Compound, Space group, measured, Method, Theoretical energy gap [eV]
cubic zinc telluride, "F-43m, cubic", band gap = 2.26 eV, PBEsol+D3(BJ), 1.28
wurtzite zinc sulfide, -, "band gap = 3.91 eV (2H, 2 K, gap at Gamma)", PBE, 2.07